Simulation summary

Task: estimate the r²SCAN result for K4RbF5 (C2/m).
Answer: mean electronic relative permittivity 1.960 and long-wavelength refractive index (mean over directions) 1.400

Task: estimate the SCAN result for Mo4CoNb (Cmm2) ((001) plane strained biaxially by +2.4%).
Answer: density of states within about 0.2 eV of the Fermi level 0.734 states/eV per atom

Task: estimate the vdW-DF3-opt1 result for Sc5N4 (R-3m).
Answer: formation energy -2.00 eV per atom

Task: estimate the HSE06 result for Rh7W (Fm-3m).
Answer: calculated band gap 0.00 eV

Task: estimate the LDA result for TiZrBa2N4 (P4mm) ((001) plane strained biaxially by +1.2%).
Answer: energy relative to the unstrained cell 3.308 meV/atom and mean in-plane stress, positive in tension 2.707 GPa

Task: estimate the PET-OMat-S (machine-learned potential) result for Na3Sr3AsSb2 (P-62m).
Answer: shear modulus (Hill average) 21.69 GPa, Young's modulus (Hill average) 52.46 GPa, elastic constant C11 54.68 GPa, elastic constant C12 14.52 GPa, elastic constant C13 17.64 GPa and elastic constant C33 62.67 GPa

Task: estimate the r²SCAN result for PtBaO3 (Cmcm).
Answer: elastic Debye temperature 370.7 K

Q: What does DD-RSH-CAM give for KAuICl (R3m)?
A: The calculated smallest direct gap is 6.463 eV.

Q: What does SOGGA11 give for half-Heusler HfRhAs (F-43m)?
A: The volume is 18.7 Å³ per atom.

Q: What does r2SCAN+SOC give for NbWC (P-3m1)?
A: The density of states within about 0.2 eV of the Fermi level is 0.379 states/eV per atom.

Task: estimate the rev-vdW-DF2 result for MoN (P6_3/mmc).
Answer: density of states within about 0.2 eV of the Fermi level 0.386 states/eV per atom

Task: estimate the WC result for RuBaSb (P4/nmm).
Answer: density of states within about 0.2 eV of the Fermi level 0.786 states/eV per atom

Task: estimate the r²SCAN result for Sc2GaAlN4 (I-4) (+0.8% biaxial strain in the (001) plane).
Answer: energy relative to the unstrained cell 0.584 meV/atom and mean in-plane stress, positive in tension 0.986 GPa

Task: estimate the PET-MAD-S 1.6 (machine-learned potential) result for GaAl2As2Bi (I-4m2).
Answer: elastic constant C44 45.77 GPa, Poisson's ratio (Hill average) 0.252, longitudinal speed of sound in a polycrystal 4.471 km/s, transverse speed of sound in a polycrystal 2.574 km/s and elastic Debye temperature 288.2 K

Task: estimate the HSE06 result for ZrMnAu4 (C2/m).
Answer: calculated band gap 0.00 eV

Task: estimate the OFR2 result for IrSn (Cmcm).
Answer: density of states within about 0.4 eV of the Fermi level 0.430 states/eV per atom

Task: estimate the r2SCAN+rVV10 result for rhombohedral TiBaO3 ((0001) plane strained biaxially by +0.8%).
Answer: volume 13.0 Å³ per atom
Experiment gives unstrained TiBaO3 (R3m) a volume of 12.84 Å³/atom (diffraction).

Q: What does PBEsol give for AuZn3 (P63/mmc)?
A: The formation energy is -0.17 eV per atom.
When AuZn3 (Pm-3n) is measured, the formation enthalpy is -93.8 kJ/mol (298 K).

Q: What does OFR2 give for W3Al2Ta (P4/mmm)?
A: The formation energy is 0.08 eV per atom.

Q: What does PBEsol give for Sn3NiCu5Sb3 (R3)?
A: The formation energy is -0.09 eV per atom.

Task: estimate the PBEsol result for ZrCu2Na2Te4 (C2/m).
Answer: density of states within about 0.2 eV of the Fermi level 0.150 states/eV per atom

Q: What does r2SCAN+rVV10 give for InCuZr (P6_3/mmc)?
A: The volume is 18.1 Å³ per atom.

Q: What does PET-OMAD-S (machine-learned potential) give for MgCd3SeTe3 (R3m)?
A: The shear modulus (Hill average) is 13.41 GPa, the Young's modulus (Hill average) is 36.28 GPa, the elastic constant C11 is 62.65 GPa, the elastic constant C12 is 31.40 GPa, the elastic constant C13 is 28.85 GPa and the elastic constant C33 is 66.13 GPa.

Q: What does PBEsol give for TaNi6Tl (P4/mmm)?
A: The volume is 12.4 Å³ per atom.